DFT results

| compound | symmetry | experimental value | functional | formation energy from the elements [eV atom⁻¹] |
|---|---|---|---|---|
| BiB2O4F | P32, trigonal | - | HSE06 | -2.27 |
| Ti2O5C2N2 | P-1, triclinic | - | r2SCAN+D4 | -1.29 |
| AgWO3 | Pm-3m | - | r2SCAN | -1.61 |
| ZrTe5 | Cmcm, orthorhombic | - | optB86b-vdW | -0.49 |
| Cd2K | P63/mmc, hexagonal | - | r2SCAN | -0.10 |
| Ba2Ni3 | P-3m1 | - | r2SCAN | -0.02 |
| TlAg3Ca3P2 | P-62m, hexagonal | - | PBEsol | -0.64 |
| NaB2F7 | P1, triclinic | - | r2SCAN+rVV10 | -3.12 |
| MoTaTe4 | Pmn21, orthorhombic | - | r2SCAN+rVV10 | -0.36 |
| Ga2SeS | P63mc, hexagonal | - | rev-vdW-DF2 | -0.61 |
| Ta2Sr2O7 | Cmc21, orthorhombic | - | r2SCAN+rVV10 | -3.38 |
| YOI | P4/nmm | - | vdW-DF3-opt2 | -2.89 |
| BiSrNaI2 | I4/mmm, tetragonal | - | r2SCAN+rVV10 | -1.40 |
| NbCsSe2 | P63/mmc, hexagonal | - | r2SCAN | -1.10 |
| Cd6Sr3Sb4P2 | C2/m, monoclinic | - | r2SCAN+rVV10 | -0.66 |
| Ge2BrCl7 | R3m, rhombohedral | - | rev-vdW-DF2 | -0.97 |
| Pt2Pr2Te | R-3m, rhombohedral | - | r2SCAN+rVV10 | -1.32 |
| Bi2Pb2Se5 | P-3m1, trigonal | - | r2SCAN+rVV10 | -0.54 |
| La2O3 | P63/mmc, hexagonal | La2O3 (P-3m1): formation enthalpy = -435 kcal/mol (298 K) | r2SCAN | -3.58 |
| Nb2CS MAX phase | - | - | r2SCAN | -0.94 |
| TiO2 | C2/m, monoclinic | TiO2 (phase not stated): formation enthalpy = -224.6 kcal/mol | PBEsol | -3.08 |
| Bi2Ca3Si3O12 | Ia-3d, cubic | - | r2SCAN | -2.71 |
| KNaNb2O6 | R3 | - | r2SCAN+rVV10 | -2.79 |
| CdBrF | R-3m, rhombohedral | - | r2SCAN+D4 | -1.77 |
| KSb3O4Br2 | Amm2, orthorhombic | - | r2SCAN | -1.40 |
| CuNiSb | P63/mmc, hexagonal | - | r2SCAN | 0.22 |
| SrAgBr | P4/nmm | - | vdW-DF3-opt2 | -1.11 |
| NbO2F | Cm, monoclinic | - | r2SCAN | -3.05 |
| L12 Fe3Ga | Pm-3m | - | r2SCAN | -0.13 |
| Ba2Sr2SnTe5 | Imm2 | - | r2SCAN+rVV10 | -1.68 |
| LaN | P4/nmm, tetragonal | LaN (Fm-3m): formation enthalpy = -303.3 kJ/mol (298 K, Barin thermochemical tables) | vdW-DF-cx | -1.46 |
| Ir5Fe2Nb | I4/mmm, tetragonal | - | r2SCAN | -0.38 |